Simulation summary

Task: estimate the LDA result for wurtzite MgO (#186).
Answer: atomic volume 11.7 Å³/atom
When MgO (Fm-3m) is measured, the volume is 9.28 Å³/atom (77 K, diffraction).

Task: estimate the MACE-MPA-0 (machine-learned potential) result for monoclinic ordered AgCl0.8Br0.2 (#12) ((001) in-plane biaxial strain of -1.5%).
Answer: atomic volume 22.7 Å³/atom